DFT results

| crystal | space group | case | theory | remark | result | measured |
|---|---|---|---|---|---|---|
| Sc₃Y₂LaO₉ | Cm | - | DFT-LDA | - | electron effective mass 1.00 m_e | - |
| Ni₅IrCoMn₂ | Cm | - | r2SCAN meta-GGA | - | reflectance at 589 nm 63.38 %; refractive index at 589 nm 3.035; refractive index at 193 nm 1.071; extinction coefficient at 193 nm 1.982 | - |
| Zr₅S₈ | R3̄m | - | SG4 | - | density of states within about 0.4 eV of the Fermi level 0.379 states/eV per atom | - |
| Au₂Ca₂AsSb | P3m1 | (112̄0) slab, film 9.0 angstroms in thickness | HSE06 hybrid DFT | - | electron affinity 2.97 eV | - |
| HfTi4MoN6 | C2/m | (110) surface, 8.6 Å film | r2SCAN+rVV10 | - | theoretical band gap 0.00 eV | - |
| Mg₂Ca₆O | Fm3̄m | P substitutional on O, site fraction 1/4 | r2SCAN meta-GGA | - | lattice constant a 10.40 Å; mean distance from the doped site to its 6 nearest neighbours 2.729 Å; change in volume per atom 4.606 % | - |
| trirutile Bi₂MgO₆ | - | Ti substitutional on Bi, site fraction 1/8 | r2SCAN meta-GGA | - | theoretical widest gap near the Fermi level 0.456 eV; theoretical gap between filled and empty levels 0.000 eV | Bi2MgO6 (P42/mnm): optical gap = 1.8 eV (at an unstated temperature, on a degenerate n-type polycrystal) |
| Cu₂Ag₅ | R3̄m | - | PET-OMat-S (machine-learned potential) | without LO-TO splitting | highest zone-center phonon 223 cm-1 | - |
| Zn₂SeTe | Cm | (0 1 0) slab, film 4.1 angstroms in thickness | DFT-LDA | - | ionization potential 5.72 eV | - |
| Sb₂AsS₂ | C2/m | atomically thin sheet, 2-layer | DFT-LDA | - | ionization potential 4.55 eV | - |
| Al₂VTi₃C₂ | P3̄m1 | P substitutional on C (site 3 of 3), x_P = 25% | DFT-LDA | - | density of states within about 0.4 eV of the Fermi level 0.521 states/eV per atom | - |
| Zn₂HgCd₂S₅ | Cm | - | HSE06 hybrid DFT | - | formation energy -0.70 eV/atom | - |